Computed values

crystal & symmetry & method & result & lab value \\
\hline
Pd2GeSi & P21/m & r²SCAN & G 58.5 GPa; Young modulus 155 GPa; ν 0.32; crystal density 8.42 g/cm3; K 146 GPa; universal anisotropy factor A$_U$ 1.2 & - \\
ZnNiTiP$_3$O$_{12}$ & R3c, no. 161 & r²SCAN+U & mean atoms-in-molecules (AIM) charge on Zn 1.48 e; mean atoms-in-molecules (AIM) charge on Ni 1.58 e; mean atoms-in-molecules (AIM) charge on Ti 2.49 e; mean atoms-in-molecules (AIM) charge on P 3.90 e; mean atoms-in-molecules (AIM) charge on O -1.44 e & - \\
SnAgLi$_2$F$_8$ & Cmmm, no. 65 & r²SCAN & heat of formation -2.52 eV/atom & - \\
V$_2$NiO$_6$ & P$\bar{3}$1m, no. 162 & r²SCAN+U & mean atomic volume 9.8 Å³ per atom & V2NiO6 (P-1): volume 10.88 Å³/atom (diffraction) \\
V4W3Mo4 & C2/m & r²SCAN & per-atom electron population of the occupied V(3d) states 3.9; normalized first moment of the occupied V 3d projected density of states about E$_F$ -1.60 eV; per-atom electron population of the occupied W(5d) states 5.0; normalized first moment of the occupied W 5d projected density of states about E$_F$ -2.54 eV; per-atom electron population of the occupied Mo(4d) states 5.3; normalized first moment of the occupied Mo 4d projected density of states about E$_F$ -2.55 eV & - \\
NaH$_3$ & C2/m, no. 12 & r²SCAN+rVV10 & electron effective mass 0.66 mₑ & - \\
zinc-blende GeSi & F-43m & r²SCAN & incompressibility 84 GPa & - \\
VAgRb$_2$Br$_6$ & C2/m, no. 12 & r²SCAN+U+rVV10 & heat of formation -1.32 eV/atom & - \\
Pt$_3$VLa$_2$Ge$_4$ & P$\bar{4}$m2, no. 115 & r²SCAN & mean atomic volume 19.6 Å³ per atom & - \\
HfSc$_2$Cs$_2$Te$_6$ & C2/m, no. 12 & r²SCAN+rVV10 & per-atom electron population of the occupied Cs(5p) states 6.0; Cs 5p-band center vs. VBM (occupied states) -9.34 eV; per-atom electron population of the occupied Sc(3d) states 1.7; per-atom electron population of the occupied Hf(5d) states 2.7; per-atom electron population of the occupied Te(5s) states 1.8; Te 5s-band center vs. VBM (occupied states) -10.85 eV & - \\
C$_{12}$H$_{12}$DyNaO$_{12}$ & C222$_1$, no. 20 & r²SCAN+rVV10 & mean atoms-in-molecules (AIM) charge on Na 0.91 e; mean atoms-in-molecules (AIM) charge on Dy 2.30 e; mean atoms-in-molecules (AIM) charge on H 0.36 e; mean atoms-in-molecules (AIM) charge on C 0.64 e; mean atoms-in-molecules (AIM) charge on O -1.27 e & - \\
C2H4K2N2O5 & P21/c & r²SCAN+rVV10 & Pugh's ratio B/G 2.74; compressional wave velocity 4.24 km s⁻¹; speed of sound (transverse waves) 2.10 km s⁻¹; average sound velocity 2.36 km s⁻¹; Debye temperature (Θ$_D$) 312 K; amorphous limit of the lattice thermal conductivity 0.93 W m-1 K-1 & - \\